Be2Zn3S3Se2 (No. 160) by r²SCAN => heat of formation -0.95 eV/atom
AgNi4Zn5 (No. 123) by TM (remark: doubtful: it includes the strain energy of another functional's geometry) => heat of formation -0.23 eV/atom
GaIn3Sb3As (No. 25) by LAK => heat of formation -0.32 eV/atom
Cu2SnSSe2 (No. 36) by GGA-PBEsol => heat of formation -0.28 eV/atom
GeSnC3 (No. 166) by rVV10 => heat of formation 0.90 eV/atom
Ge2Sn2S3Se (No. 6) by SOGGA => heat of formation -0.35 eV/atom
Ba4Ge2SeS7 (P1) by MACE-MPA-0+D3(BJ) (machine-learned potential) => heat of formation -1.57 eV/atom
Ta3Nb5Mo4 (I4/mmm) by r²SCAN+SOC => heat of formation -0.11 eV/atom
AlWO4 (No. 65) by DFT-LDA (remark: doubtful: it includes the strain energy of another functional's geometry) => heat of formation -2.91 eV/atom
HfTiMoZn (No. 99) by GGA-PBEsol => heat of formation -0.19 eV/atom
CsN3 (cesium azide) (No. 123) by PET-MAD-S 1.6 (machine-learned potential) => heat of formation -0.23 eV/atom [experiment: CsN3 (I4/mcm): formation enthalpy = -19.66 kJ/mol (298.15 K, National Bureau of Standards evaluation of thermochemical measurements)]
Lu4N2O3 (No. 12) by DFT-LDA (remark: doubtful: it includes the strain energy of another functional's geometry) => heat of formation -2.91 eV/atom
LaYS3 (lanthanum yttrium sulfide) (No. 63) by MACE-MPA-0 (machine-learned potential) => heat of formation -2.16 eV/atom
ScY3Ga2N6 (No. 156) by r²SCAN => heat of formation -1.26 eV/atom
Ba2NaIn (No. 225) by r²SCAN+D4 => heat of formation -0.28 eV/atom
SrLa2AlC (No. 123) by OFR2 => heat of formation -0.14 eV/atom